Calculated properties

U4C3As2 (space group C2/m) was studied in DFT (r2SCAN), where its average volume per atom equals 18.7 Å3/atom.
Cs2PbF6 (space group P6_3mc) was studied in r²SCAN+rVV10, where its average volume per atom equals 19.9 Å3/atom.
TaW2Mo3P2 (space group I222) was studied in DFT (r2SCAN), where its average volume per atom equals 14.8 Å3/atom.
Within DFT (r2SCAN), V3IrN (space group R-3c) is found to have an average volume per atom of 11.8 Å3/atom.
AuICl (space group I-42d) was studied in rev-vdW-DF2, where its average volume per atom equals 30.2 Å3/atom.
Ti3Nb2Ni9In5 (space group C2) was studied in DFT (r2SCAN), where its average volume per atom equals 14.7 Å3/atom.
lanthanum tantalum oxynitride (LaTaON2) (space group Fmmm) was studied in hybrid DFT (HSE06), where its average volume per atom equals 13.0 Å3/atom.
Experiment gives DyVO4 (I41/amd) a volume of 13.42 Å³/atom (diffraction). Within DFT (r2SCAN), dysprosium orthovanadate (DyVO4) (space group I4_1/amd) is found to have an average volume per atom of 13.2 Å3/atom.
cesium hydroselenide (CsSeH) (space group I4/m) was studied in DFT (r2SCAN), where its average volume per atom equals 28.9 Å3/atom.
In experiments on Cs2CuO2 (I4/mmm), the volume is 23.03 Å³/atom (diffraction). Cs2CuO2 (space group Imma) was studied in DFT (r2SCAN), where its average volume per atom equals 21.7 Å3/atom.
When H5ClO2 (P21/c) is measured, the volume is 9.90 Å³/atom (diffraction). Within r²SCAN+rVV10, (H3O)Cl·H2O (space group Cm) is found to have an average volume per atom of 9.3 Å3/atom.
Within DFT (PBE), CsPbLuF6 (space group I4mm) is found to have an average volume per atom of 20.6 Å3/atom.
B7Se2 (space group C2) was studied in r²SCAN+rVV10, where its average volume per atom equals 11.0 Å3/atom.
In experiments on VS (P63/mmc), the volume is 14.21 Å³/atom (diffraction). Within DFT (r2SCAN), VS (space group P63/mmc) is found to have an average volume per atom of 15.7 Å3/atom.
Within r²SCAN+U+rVV10, MnBrCl (space group P2_12_12_1) is found to have an average volume per atom of 24.3 Å3/atom.
Measurements on SrSiN2 (P21/c) find a volume of 13.71 Å³/atom (150 K, diffraction). Within DFT (r2SCAN), SrSiN2 (space group I-42d) is found to have an average volume per atom of 13.1 Å3/atom.
Within HSE06+D3, HgAu2Se2 (space group C2/m) is found to have an average volume per atom of 24.0 Å3/atom.
Within hybrid DFT (HSE06), AlCr(BO3)2 (space group R-3) is found to have an average volume per atom of 8.2 Å3/atom.
Co2O2(SO4)·3H2O (space group Cc) (no spin) was studied in r²SCAN+rVV10, where its average volume per atom equals 8.2 Å3/atom.
Within DFT (r2SCAN), EuPdGa (space group Pnma) is found to have an average volume per atom of 21.0 Å3/atom.
Within DFT (PBE), Y2Au2In (space group P4/mbm) is found to have an average volume per atom of 23.8 Å3/atom.
In experiments on Na2ZnSn2S6 (Fdd2), the volume is 25.28 Å³/atom (293 K, diffraction). Within r²SCAN+rVV10, Na2ZnSn2S6 (space group C2) is found to have an average volume per atom of 25.2 Å3/atom.
FeF4 (space group P21212) was studied in r²SCAN+U, where its average volume per atom equals 12.3 Å3/atom.
Within r²SCAN+rVV10, VSeI (space group P2_1/m) is found to have an average volume per atom of 27.1 Å3/atom.
Within DFT (r2SCAN), Hf2GeO2 (space group P-3m1) is found to have an average volume per atom of 14.5 Å3/atom.
In the lab, MoTe2 (P63/mmc) shows a volume of 24.96 Å³/atom (diffraction). Within r²SCAN+D4, molybdenum(IV) telluride (MoTe2) (space group P31m) is found to have an average volume per atom of 26.4 Å3/atom.
Within r²SCAN+rVV10, Mn2PO3N (space group Cm) is found to have an average volume per atom of 13.1 Å3/atom.
Rb2TaNbO6 (space group R3m) was studied in r²SCANh, where its average volume per atom equals 13.4 Å3/atom.
Within DFT (r2SCAN), ThTaN3 (space group R-3c) is found to have an average volume per atom of 13.1 Å3/atom.
Within r²SCAN+U, WMoO6 (space group Pc) is found to have an average volume per atom of 13.2 Å3/atom.
LuPaRh2 (space group P2_1/m) was studied in DFT (r2SCAN), where its average volume per atom equals 20.7 Å3/atom.
Within r²SCAN+U, FrFeF4 (space group P-62m) is found to have an average volume per atom of 18.3 Å3/atom.